Simulation summary

When the lithium indium sulfide LiInS2 (P3m1, No. 156) is calculated with HSE06+BSE, the lowest direct exciton binding energy is 0.480 eV and the index of refraction at 589 nm (excitons included) is 2.600. Experimentally, LiInS2 (Pna21) has a refractive index of 2.1288 (at 1064 nm, least principal value, 293 K).

We ran r²SCAN+D3(BJ) on orthorhombic SiS2 (-0.75% uniaxial strain along [010]) and found that its a-axis lattice constant is 5.518 Å, its b is 9.508 Å, its c lattice constant is 5.514 Å, its mass per unit volume is 2.117 g/cm^3, its avg. NN distance rNN is 2.128 Å and its smallest first-neighbour distance of sulfur is 2.128 Å. As measured, SiS2 (Ibam) has a = 5.564 Å (structure determination, on the paper's own axes). As measured, unstrained SiS2 (orthorhombic, Ibam) has a density of 2.02 g/cm³.

When Fe3Ga2Al intermetallic (P4/mmm, No. 123) is calculated with PET-OMat-S (machine-learned potential), the lowest ω_opt(Γ) (< 0 if imaginary) is 124.1 cm^-1.

We ran r²SCAN on the sodium bismuth oxide NaBiO2 (C2/c, No. 15) and found that its calculated electronic band gap is 1.5 eV.

When the strontium aluminum molybdenum oxide Sr3Al2MoO9 (P-3m1, No. 164) is calculated with PET-MAD-S 1.6+D3(BJ) (machine-learned potential), the bulk modulus K is 173 GPa.

When the cesium gold arsenide Cs2AuAs (Cmcm, No. 63) (-1.5% biaxial strain in the (001) plane) is calculated with GGA-PBEsol (remark: doubtful), the mean clamped-ion dielectric constant is 7.627 and the static refractive index n(0) averaged over directions is 2.762.

When the barium copper silver oxide Ba2CuAgO3 (Cm, No. 8) is calculated with rev-vdW-DF2, the electron effective mass m* is 0.79 m_0.

We ran r²SCAN on ordered Sn0.6Si0.4 (Imm2, No. 44) and found that its a-axis lattice constant is 4.301 Å, its b is 4.327 Å, its c lattice constant is 30.77 Å, its mass per unit volume is 4.782 g/cm^3, its avg. NN distance rNN is 2.604 Å and its smallest first-neighbour distance of silicon is 2.477 Å.

We ran r²SCAN+SOC on the molybdenum titanium nitride MoTi3N4 (Pmmm, No. 47) and found that its average volume per atom is 10 A^3/atom.

We ran r²SCAN+D3(BJ) on PCl3 (P-1, No. 2) and found that its electron effective mass m* is 0.99 m_0.

We ran HSE on PdFeOTe (P4/nmm, No. 129) (at 3 GPa) and found that its DOS within ~0.2 eV of EF is 0.319 states/eV per atom, its spin polarization ratio near the Fermi energy is 1.26 % and its largest local magnetic moment (spin contribution) is 3.702 μB.

When LiZrAsO5 (C2/c) is calculated with r²SCAN+rVV10 (remark: doubtful), the directionally averaged hole effective mass (harmonic mean) is 0.750 m_0.

We ran r²SCAN on the manganese mercury sulfide Mn5Hg3S8 (P3m1, No. 156) (remark: not the ground state) and found that its ΔEf is -0.7 eV per atom.

When In2GaAs2Sb (Cm, No. 8) is calculated with PET-OMAD-S (machine-learned potential), the θD from elastic constants is 230.8 K.

We ran PET-OMat-S (machine-learned potential) on the strontium zinc oxide SrZnO2 (Pnma, No. 62) (at 8 GPa) (remark: without LO-TO splitting) and found that its top zone-centre optical mode is 580 cm^-1.

When TiSTe (P-3m1) (-1.5% biaxial strain in the (0001) plane) is calculated with r²SCAN, the calculated electronic band gap is 0.0 eV.

When RbHI2 (I4/mcm, No. 140) is calculated with GGA-PBEsol, the ΔEf is -0.9 eV per atom.

When HfLi2 intermetallic (P6/mmm, No. 191) is calculated with HSE (remark: doubtful: it includes the strain energy of another functional's geometry), the ΔEf is 0.4 eV per atom.

When Sr4O3F2 (C2/m, No. 12) is calculated with DFT-LDA (remark: doubtful: it includes the strain energy of another functional's geometry), the ΔEf is -3.4 eV per atom.

We ran DD-PBE0 on Fr2Cs3RbH6 (Cm) and found that its calculated electronic band gap is 4.4 eV.

We ran r²SCAN on the scandium indium carbide Sc2InC (R3m, No. 160) and found that its ΔEf is -0.7 eV per atom.

We ran r²SCAN on ZrPdSi (Pnma) and found that its mass per unit volume is 7.606 g/cm^3, its avg. NN distance rNN is 2.578 Å, its a-axis lattice constant is 6.638 Å, its b is 3.900 Å, its c lattice constant is 7.615 Å and its average of the 4 shortest interatomic distances from the Pd site is 2.519 Å. Measurements on it find a = 6.59, b = 3.89, c = 7.57 Å (quoted from experiment, on the paper's own axes).

When the tin titanium selenide SnTi2Se6 (C2/m, No. 12) is calculated with r²SCAN+rVV10, the average volume per atom is 24 A^3/atom.

When the magnesium zinc fluoride MgZn2F6 (P-31m, No. 162) is calculated with r²SCAN+D4, the total (electronic + ionic) dielectric constant is 7.